monoclinic InSb₂Se₄Br [C2/m, monoclinic] by r2SCAN+rVV10 => cell volume per atom 27.7 Å³/atom [observed: volume = 27.35 Å³/atom (293 K, diffraction)]
cubic Tl₂Cd₂(SO₄)₃ by DFT-PBEsol => cell volume per atom 14.8 Å³/atom [observed: volume = 14.89 Å³/atom (295 K, diffraction)]
chalcopyrite MnGeAs₂ by BLYP => Mn spin moment 3.77 μB
tetragonal BiCuOSe [P4/nmm, tetragonal] by HSE06, corrected for spin-orbit coupling => computed E_g (direct) 0.77 eV
cubic BaZrO₃ [Pm3̄m, cubic] by MS2 => cell volume per atom 14.8 Å³/atom [observed: volume = 14.73 Å³/atom (diffraction)]
cubic BaSnO3 [Pm-3m] by PBE+D3 => G_iso 93.3 GPa, effective isotropic Young modulus Y 230 GPa, isotropic Poisson's ratio 0.230, elastic modulus C11 267 GPa, elastic modulus C12 78.8 GPa, elastic modulus C13 78.8 GPa [observed: shear modulus = 99.9 GPa (cubic, ceramic, 298 K, about 95% dense), Young's modulus = 244 GPa (cubic, ceramic, 298 K, about 95% dense), Poisson's ratio = 0.221 (polycrystal, 95% dense, ultrasonic pulse-echo)]
tetragonal Na₃WO₄Cl [P4/nmm, tetragonal], on the r2SCAN structure by r2SCANh => computed band gap 6.12 eV
GaN by DFT-r2SCAN (remark: the highest polar mode's) => long-wavelength transverse optical (TO) phonon frequency 556 1/cm [observed: zone-centre TO phonon = 555 cm⁻¹ (wurtzite, E1, Raman spectroscopy)]
D022 VAl₃ [I4/mmm, tetragonal] by SCAN (remark: in its own antiferromagnetic order) => net magnetic moment μ 0.00 Bohr magnetons per atom
trigonal Cs₂HfF₆ [P3̄m1, trigonal] by PBEsol, harmonic, on the crystal relaxed again in that => ω_max(Γ) with LO-TO splitting 572 1/cm
hexagonal Ti₂GaN [P6₃/mmc, hexagonal] by BLYP => ΔH_f -1.11 eV atom⁻¹
tetragonal TlSe [I4/mcm], on the r2SCAN+rVV10 structure by RPA => ΔH_f -0.36 eV atom⁻¹ [observed: formation enthalpy = -61.3 kJ/mol, or -0.318 eV/atom (298 K)]
zinc-blende InP [F-43m] by DFT-PBEsol => ΔH_f -0.21 eV atom⁻¹ [observed: formation enthalpy = -22 kcal/mol]
monoclinic ErCl₃ [C2/m, monoclinic] by PBE0 => cell volume per atom 35.4 Å³/atom
monoclinic K₃Ta₂AsS₁₁ [Cc, monoclinic] by revPBE (remark: it relaxed far from the starting structure) => a 14.804 Å, b lattice parameter 14.394 Å, c-axis lattice parameter 10.141 Å, β 99.16 °
monoclinic Cs₂Hg₃I₈ [Cm, monoclinic], on the r2SCAN+rVV10 structure by LC-ωPBE => computed E_g (direct) 7.30 eV
body-centered cubic Ag₃PO₄ by LAK => cell volume per atom 14.3 Å³/atom [observed: volume = 13.68 Å³/atom (diffraction)]
cubic BN by r2SCAN+D4 => elastic modulus C33 832 GPa, elastic modulus C44 474 GPa, elastic modulus C66 474 GPa [observed: C44 = 480 GPa (cubic)]
B19 MoPt by r2SCAN+rVV10 => cohesive energy (E_c) 6.42 eV atom⁻¹
Cu6Sn5 [C2/c] by RPBE => ΔH_f 0.01 eV atom⁻¹ [observed: formation enthalpy = -77.4 kJ/mol (η', 298 K)]
Mn5Si3-type Y₅Si₃ by DFT-HSE06 => a 8.436 Å, c-axis lattice parameter 6.375 Å [observed: a = 8.41, c = 6.344 Å]
hexagonal ScOs₂ [P6₃/mmc, hexagonal] by vdW-DF2 => cell volume per atom 17.8 Å³/atom
orthorhombic LiGaS₂ by MS2 => ΔH_f -1.12 eV atom⁻¹
orthorhombic RbSb [P2₁2₁2₁, orthorhombic] by optB88-vdW => a 7.242 Å, b lattice parameter 7.292 Å, c-axis lattice parameter 12.811 Å [observed: a = 7.315, b = 7.197, c = 12.815 Å (on the paper's own axes)]
Sr2YTaO6 [P21/c] by HSEsol => ε_∞ 3.88
half-Heusler ZrNiSn by RPBE => G_iso 69.6 GPa, effective isotropic Young modulus Y 174 GPa, isotropic Poisson's ratio 0.246, elastic modulus C11 219 GPa, elastic modulus C12 61.8 GPa, elastic modulus C13 61.8 GPa [observed: shear modulus = 75.1 GPa (half-Heusler, isotropic polycrystal, printed as c44, RUS), Young's modulus = 214 GPa (half-Heusler, polycrystal, PECS sintered, RUS), Poisson's ratio = 0.262 (half-Heusler, polycrystal, RUS)]
Pd by rVV10 => G_iso 43.7 GPa, effective isotropic Young modulus Y 120 GPa, isotropic Poisson's ratio 0.374, elastic modulus C11 188 GPa, elastic modulus C12 144 GPa, elastic modulus C13 144 GPa [observed: shear modulus = 44.1 GPa (polycrystal, 293 K), Young's modulus = 121 GPa, Poisson's ratio = 0.39 (296 K, annealed), C11 = 221 GPa (fcc, single crystal), C12 = 173 GPa (single crystal, 298 K)]
K3Nb2AsSe11 [Cc] by optB88-vdW => a 14.992 Å, b lattice parameter 12.953 Å, c-axis lattice parameter 9.947 Å, β 100.31 °
tetragonal ThOSe [P4/nmm, tetragonal], on the r2SCAN structure by an optimally tuned hybrid with spin-orbit coupling => computed E_g (direct) 1.69 eV [observed: band gap = 1.65 eV (single crystal, single-crystal optical absorption)]
monoclinic NaBa₂Cu₃S₅ [C2/m, monoclinic] by DFT-r2SCAN => computed E_g (direct) 1.01 eV
β-CdP₂ [P4₃2₁2, tetragonal] by PBE+D3 => computed band gap 1.44 eV [observed: band gap = 2.06 eV (single crystal, 300 K)]
BiTeI [P3m1] by DFT-PBE => cell volume per atom 42.9 Å³/atom